Simulation summary

Formula, Space group, System, measured, Theory, Remark, Result
Al2Cu, P-3m1, "neutral O interstitial, 27-atom cell", -, DFT-LDA, -, D(E) averaged from about 0.4 eV below to about 0.4 eV above EF 0.270 states/eV per atom
BiLiMg, #216, "(110)-oriented surface, film thickness 4.6 Å", -, rSCAN, doubtful: it includes the strain energy of another functional's geometry, surface energy σ 0.13 J/m2
GaP, -, "(110) film, about 10 Å thick", -, DFT (PBEsol), -, ionization potential (IP) 5.33 eV
SnSi₄C₃Ge₂, #119, -, -, PET-OMat-S (machine-learned potential), -, elastic modulus C44 96.70 GPa; Poisson's ratio (Voigt–Reuss–Hill average) 0.256; Vickers hardness HV from an empirical formula 10.00 GPa; isotropic aggregate VP 6.777 km s⁻¹; transverse acoustic velocity vT in polycrystalline form 3.879 km s⁻¹; ΘD (elastic) 514.0 K
CaMgF4, P4/mmm, "Na substituting for Ca, 1 in 4", -, vdW-DF2, -, M_tot per cell 0.914 μB; max. atomic spin moment ms 0.079 μB
cubic perovskite CsCdBr3, Pm-3m, -, volume = 30.28 Å³/atom (diffraction), r2SCAN meta-GGA, -, atomic volume 34.1 A^3/atom
Ag2O, P42/nnm, "Mg substituting for Ag, under -0.8% of biaxial strain in the (001) plane, 1 in 16", -, DFT (PBEsol), -, ΔE_sub -2.90 eV
HfSiO4, I41/amd, "(110) surface, 4.7 Å film", -, DFT (PBE), -, conduction band minimum below the vacuum level 3.79 eV
TiSnS2Se2, Pm, -, -, PBE+D3(BJ), -, lowest zone-center optical phonon frequency (negative if imaginary) 65.02 cm-1
TlGaTe2, I4/mcm, -, -, DFT (PBE), -, heat of formation -0.37 eV atom⁻¹
Au₄Ti, #87, "(110)-oriented surface, film thickness 4.5 Å", -, DFT-LDA, -, surface energy σ 1.55 J/m2
B₂PSb, #156, "(112̄0)-oriented surface, film thickness 6.9 Å", -, DFT (PBEsol), -, conduction band minimum below the vacuum level 4.36 eV
Ti₄CN₃, #65, "neutral Ti vacancy (VTi) (next to 1 C and 5 N), 32-atom simulation cell, with respect to the elemental phases", -, DFT (PBEsol), -, ΔEf 4.60 eV
delafossite CoPdO₂, #166, -, "a = 2.83, c = 17.745 Å (3R delafossite, powder X-ray diffraction)", DFT-LDA, -, lattice parameter a 2.785 angstrom; c lattice constant 17.53 angstrom; mass density 8.348 g/cm3; mean nearest-neighbour distance 1.893 angstrom; shortest interatomic distance 1.866 angstrom
Zn₃Cd₂S₄Se, #160, -, -, HSE06+D4, -, theoretical widest gap in the density of states around EF 2.163 eV; theoretical HOMO-LUMO energy gap ΔEHL 2.163 eV
GeSi₅, #156, "(112̄0)-oriented surface, 5.9-Å-thick slab passivated with hydrogen", -, HSEsol, -, theoretical smallest direct gap 2.100 eV